## Mg2Hg2ZnS5 (space group R3m), -2.25% biaxial strain in the (11-20) plane
HSE06 hybrid DFT results
calculated band-gap energy: 1.49 eV

## AlCl3 (space group R-3), at 6 GPa
DD-RSH-CAM results
calculated lowest direct band-gap energy E_dir: 8.598 eV

## ordered InP0.2As0.8 (space group I-4)
r2SCAN meta-GGA results
mean atomic volume: 27.9 Å3/atom

## YGe2NbO8 (space group I-4m2)
r2SCAN meta-GGA results
remark: without LO-TO splitting
highest Γ-point phonon frequency: 905 1/cm

## GdLuCo2Si2 (space group Imma)
r2SCAN meta-GGA results
formation enthalpy: -0.69 eV per atom

## MnTe (space group Cmc21)
HSE06 hybrid DFT results
largest local spin magnetic moment μ_spin: 4.407 μB
experiment: MnTe (NiAs type, P63/mmc): ordered moment 5 μB (for Mn)

## BeZn3S2Se2 (space group Cmm2), -1% biaxial strain in the (001) plane
r2SCAN meta-GGA results
static dielectric constant ε0: 8.6

## CaCu2Sn2 (space group C2/m), on the lattice of SrCu2Sn2
HSE06 hybrid DFT results
density of states N(E) averaged over approximately EF ± 0.2 eV: 0.302 states/eV per atom

## CdCu6In (space group P-6m2)
DFT-LDA results
mean atomic volume: 13.0 Å3/atom

## AlBP2 (space group P3m1), +0.5% uniaxial strain along [1-100]
DFT (PBEsol) results
remark: without LO-TO splitting
highest Γ-point phonon frequency: 694 1/cm

## SiB (space group R3m)
r2SCAN meta-GGA results
mean atomic volume: 10.2 Å3/atom

## MgCuTeF (space group P4/nmm)
PET-MAD-S 1.6 (machine-learned potential) results
formation enthalpy: -1.47 eV per atom

## MoP (space group Cmcm)
r2SCAN meta-GGA results
remark: without LO-TO splitting
highest Γ-point phonon frequency: 433 1/cm
experiment: MoP (P-6m2): highest zone-centre phonon 409 cm⁻¹ (single crystal, Raman at room temperature)

## MnAlPb (space group I4mm)
DFT-LDA results
remark: doubtful: it relaxed to a cell whose proportions differ from the given one's by over 8%
net magnetic moment μ: 1.11 Bohr magnetons per atom

## ordered Mg0.75Hg0.25S (space group Cmmm)
HSEsol results
calculated band-gap energy: 1.05 eV

## Cd4S2SeTe (space group I-42m)
Stillinger-Weber (force field) results
remark: without LO-TO splitting
highest Γ-point phonon frequency: 365 1/cm

## Rb2LiTlI4 (space group P2/m)
DFT-LDA results
remark: without LO-TO splitting
highest Γ-point phonon frequency: 154 1/cm

## Sn2BiSbSe5 (space group R3m)
rVV10 results
elastic constant C33: 40.72 GPa
elastic constant C44: 8.73 GPa
Voigt-Reuss-Hill Poisson ratio ν_VRH: 0.343

## MgBr2 (space group R-3m)
HSEsol results
calculated band-gap energy: 5.48 eV
experiment: MgBr2 (P-3m1): band gap 8.2 eV

## Au3Zn (space group Cmmm)
HSE06 hybrid DFT results
remark: doubtful: it includes the strain energy of another functional's geometry
formation enthalpy: -0.12 eV per atom

## Mg2Pd2Al (space group Immm)
r2SCAN+SOC results
mean atomic volume: 17.3 Å3/atom

## orthorhombic WP
r2SCAN+SOC results
density of states N(E) averaged over approximately EF ± 0.2 eV: 0.372 states/eV per atom

## K2MoF5 (space group P4/mmm)
TPSS results
remark: not the ground state; doubtful
directional harmonic mean hole mass ⟨1/mh*⟩⁻¹: 2.876 mₑ

## TaVCSi (space group P-3m1)
rSCAN results
remark: doubtful: it includes the strain energy of another functional's geometry
formation enthalpy: -0.58 eV per atom

## Li2TaBiO6 (space group R3)
DFT (PBEsol) results
elastic-constant Debye temperature TD: 488.7 K

## anti-CdI2-type Ti2O, +3% shear strain between [11-20] and [1-100]
r2SCAN meta-GGA results
remark: without LO-TO splitting
highest Γ-point phonon frequency: 503 1/cm

## HfTiZr6Pd4 (space group I4mm)
DFT (PBEsol) results
calculated band-gap energy: 0.00 eV

## InGa2AlP3Sb (space group Cm)
r2SCAN meta-GGA results
CBM effective mass: 0.17 mₑ

## CsK2Rb2F5 (space group C2/m), -3% uniaxial strain along [001], other dimensions held
SCAN+rVV10 results
calculated band-gap energy: 6.40 eV

## YV2Ga2 (space group I4/mmm), at 5 GPa
HISS results
remark: without LO-TO splitting
highest Γ-point phonon frequency: 294 1/cm

## ordered Ba0.8Ca0.2Te (space group I4/mmm)
DFT (PBEsol) results
mean atomic volume: 39.9 Å3/atom

## hcp Au (space group P63/mmc), +0.5% uniaxial strain along [11-20]
HSE06 hybrid DFT results
remark: doubtful: the k-mesh, or the interpolation on it, may be too coarse; without LO-TO splitting
highest Γ-point phonon frequency: 140 1/cm